DFT results

Calculations on MoAg (Amm2) with WC yield a N(E) within ~0.2 eV of E_F of 0.668 states/eV per atom. Calculations on Hf6Ga2C (P4/mmm, No. 123) with DFT-r2SCAN yield a N(E) within ~0.2 eV of E_F of 0.729 states/eV per atom. With DFT-PBEsol, we obtain for beta-LiAl (Fd-3m) (+0.75% biaxial strain in the (110) plane) a N(E) within ~0.2 eV of E_F of 0.198 states/eV per atom, a mean carrier speed at the Fermi energy of 5.426 10⁵ m/s, a ħω_p (directional average) of 3.049 eV, a bulk resistivity × MFP, directional mean of 31.38 10⁻¹⁶ Ω m², a strain energy E_s of 0.611 meV/atom and a mean in-plane stress (negative in compression) of 0.861 GPa. Calculations on Zr2FeHg (P4/mmm, No. 123) with DFT (LDA) yield a N(E) within ~0.2 eV of E_F of 0.921 states/eV per atom, a mean carrier speed at the Fermi energy of 3.160 10⁵ m/s, a spin polarization P close to the Fermi level of 13.37 % and a maximum spin magnetic moment on a single atom of 0.559 μ_B. With rev-vdW-DF2, we obtain for Zr4IrCu (Cmmm, No. 65) a N(E) within ~0.2 eV of E_F of 0.537 states/eV per atom. With r²SCAN+rVV10, we obtain for FeAl (Imma) (+2% biaxial strain in the (001) plane) a N(E) within ~0.2 eV of E_F of 0.528 states/eV per atom, a mean carrier speed at the Fermi energy of 4.134 10⁵ m/s, a spin polarization P close to the Fermi level of -51.35 %, a maximum spin magnetic moment on a single atom of 2.469 μ_B, a strain energy E_s of 8.812 meV/atom and a mean in-plane stress (negative in compression) of 5.415 GPa. Experiment gives unstrained FeAl (Pm-3m) an ordered moment of 0 μB (for Fe). Calculations on NbTaSi2C4 (P3m1) (-2.4% uniaxial strain along [11-20], other dimensions held) with BEEF-vdW yield a N(E) within ~0.2 eV of E_F of 0.400 states/eV per atom, a strain energy E_s of 8.782 meV/atom and a uniaxial stress σ (positive in tension) of -9.421 GPa. Calculations on WAu3 (P4/nmm, No. 129) with DFT-HSE06 yield a N(E) within ~0.2 eV of E_F of 0.424 states/eV per atom. Calculations on ScAgAl (P-6m2, No. 187) with vdW-DF3-opt1 yield a N(E) within ~0.2 eV of E_F of 0.783 states/eV per atom and a mean carrier speed at the Fermi energy of 4.035 10⁵ m/s. With DFT-PBEsol, we obtain for CdPt2Si2 (C2/m, No. 12) (lattice fixed to that of MgPt2Si2) a N(E) within ~0.2 eV of E_F of 0.330 states/eV per atom. With WC, we obtain for Pd2Ni2GeSi (P4mm) a N(E) within ~0.2 eV of E_F of 0.165 states/eV per atom. Calculations on SnVS3Se (P3m1, No. 156) (lattice fixed to that of SnTaS3Se) with MS-PBEl yield a N(E) within ~0.2 eV of E_F of 0.448 states/eV per atom, a spin polarization P close to the Fermi level of 79.61 % and a maximum spin magnetic moment on a single atom of 1.349 μ_B. Calculations on Rh2AlB2 (I4/mmm, No. 139) with DFT (LDA) yield a N(E) within ~0.2 eV of E_F of 0.354 states/eV per atom. Calculations on Ta2NbSi2C5 (P3m1, No. 156) with DFT-HSE06 yield a N(E) within ~0.2 eV of E_F of 0.290 states/eV per atom. Calculations on A15 V3Ga (Pm-3n) (+1.5% biaxial strain in the (001) plane) with DFT (LDA) yield a N(E) within ~0.2 eV of E_F of 1.596 states/eV per atom, a strain energy E_s of 0.759 meV/atom and a mean in-plane stress (negative in compression) of 1.783 GPa. Calculations on In2GaNSb2 (P3m1, No. 156) (biaxially strained by -1.5% in the (11-20) plane) with r²SCAN+SOC yield a N(E) within ~0.2 eV of E_F of 0.151 states/eV per atom, a strain energy E_s of 3.788 meV/atom and a mean in-plane stress (negative in compression) of -1.631 GPa. Calculations on Li2MgSnTe4 (P2/m, No. 10) with DFT-r2SCAN yield a N(E) within ~0.2 eV of E_F of 0.382 states/eV per atom. Calculations on RuCu2Al4 (I4/mmm) with rSCAN yield a N(E) within ~0.2 eV of E_F of 0.449 states/eV per atom. Calculations on MoCuAl (Fmmm, No. 69) with DFT-HSE06 yield a N(E) within ~0.2 eV of E_F of 0.326 states/eV per atom. Calculations on D019 Ti3In with AM05 yield a N(E) within ~0.2 eV of E_F of 0.995 states/eV per atom. Calculations on Ti2PtN (R-3m, No. 166) (lattice fixed to that of Ti2RhN) with WC yield a N(E) within ~0.2 eV of E_F of 0.569 states/eV per atom and a mean carrier speed at the Fermi energy of 3.430 10⁵ m/s. With HISS, we obtain for CaScTaCu2 (I-4m2, No. 119) (remark: doubtful: it relaxed to a cell whose proportions differ from the given one's by over 8%) a N(E) within ~0.2 eV of E_F of 1.009 states/eV per atom. With DFT-HSE06, we obtain for In4SbN3 (Pm-3m, No. 221) (remark: doubtful: the k-mesh, or the interpolation on it, may be too coarse) a N(E) within ~0.2 eV of E_F of 0.224 states/eV per atom. With DFT-PBEsol, we obtain for Sr2IrAgC (P4/mmm) a N(E) within ~0.2 eV of E_F of 0.361 states/eV per atom, a modulus of rigidity (Hill average) of 36.27 GPa, a Hill Young's modulus E_H of 93.00 GPa, an elastic modulus C11 of 116.4 GPa, an elastic modulus C12 of 19.07 GPa and an elastic modulus C13 of 20.79 GPa. Calculations on Mg4NiTl (I422) with DFT-PBEsol yield a N(E) within ~0.2 eV of E_F of 0.400 states/eV per atom. With DFT-PBEsol, we obtain for BaPdLiGa (R3m, No. 160) (lattice fixed to that of BaPdCuGa) a N(E) within ~0.2 eV of E_F of 0.750 states/eV per atom and a mean carrier speed at the Fermi energy of 3.276 10⁵ m/s. With WC, we obtain for La3InS (Pm-3m, No. 221) a N(E) within ~0.2 eV of E_F of 0.657 states/eV per atom. With TPSS, we obtain for PdCu (P4/mmm, No. 123) (lattice fixed to that of AuCu) a N(E) within ~0.2 eV of E_F of 0.634 states/eV per atom and a mean carrier speed at the Fermi energy of 4.902 10⁵ m/s. With WC, we obtain for D022 TaPt3 (I4/mmm) a N(E) within ~0.2 eV of E_F of 0.395 states/eV per atom and a mean carrier speed at the Fermi energy of 5.233 10⁵ m/s. With HSEsol, we obtain for MnGa (P2_13, No. 198) a N(E) within ~0.2 eV of E_F of 0.656 states/eV per atom, a spin polarization P close to the Fermi level of -44.21 % and a maximum spin magnetic moment on a single atom of 3.990 μ_B. Calculations on FePd3 (I4/mmm) with PBEsol+SOC yield a N(E) within ~0.2 eV of E_F of 0.755 states/eV per atom, a maximum spin magnetic moment on a single atom of 3.226 μ_B and a maximum absolute m_orb over all atomic sites of 0.078 μ_B. Measurements on FePd3 (ordered, Pm-3m) find an ordered moment of 3.1 μB (for Fe). With DFT-HSE06, we obtain for BaLa2Fe (R3m, No. 160) a N(E) within ~0.2 eV of E_F of 0.791 states/eV per atom and a mean carrier speed at the Fermi energy of 2.817 10⁵ m/s.